- ordered MoS0.5Se1.5 in No. 156: r2SCAN+rVV10 calculated smallest valence-to-conduction band gap at the same k-point 1.316 eV
- ordered Ge0.5Si2.5N4 in No. 6, uniaxial [010] strain of +2%: LAK calculated smallest valence-to-conduction band gap at the same k-point 5.045 eV
- CsRbTeI6 in No. 216, ε = +4.5% along [001], all other strain components zero: SCAN calculated smallest valence-to-conduction band gap at the same k-point 1.746 eV
- silicon(IV) oxide in No. 64, ε = +1.5% along [010], all other strain components zero: HSE06@PBE calculated smallest valence-to-conduction band gap at the same k-point 7.172 eV [measured: unstrained SiO2 (P42/mnm): optical gap = 8.75 eV (single crystal, 290 K, optical absorption threshold)]
- Ga2AlN3 in No. 156, ε = +2.4% along [11-20], all other strain components zero: LDA calculated smallest valence-to-conduction band gap at the same k-point 2.450 eV [measured: Ga2AlN3 (alloy, P63mc): band gap = 4.09 eV (film, photoluminescence peak)]
- ordered Sn0.125Si0.875 in No. 25: GW (G0W0@PBEsol) (remark: doubtful: the step to a band edge, which was taken from another method's bands, may not hold here) calculated smallest valence-to-conduction band gap at the same k-point 0.789 eV
- ordered Sr0.5Ca0.5MgH4 in No. 164: TASK calculated smallest valence-to-conduction band gap at the same k-point 4.621 eV
- ordered Ge0.25Si0.75O2 in No. 81: PBE0 calculated smallest valence-to-conduction band gap at the same k-point 7.760 eV